Simulation summary

As measured, unstrained PbS (Fm-3m) has a volume of 25.86 Å³/atom (120 K, diffraction). galena (PbS) (+3% isotropic strain within the (111) plane) was studied in PW91, where its volume equals 28 Å3/atom.

Within MACE-MPA-0+D3(BJ) (machine-learned potential), 2H-SnS2 [P-3m1] (-1.6% biaxial strain in the (0001) plane) is found to have a volume of 22 Å3/atom.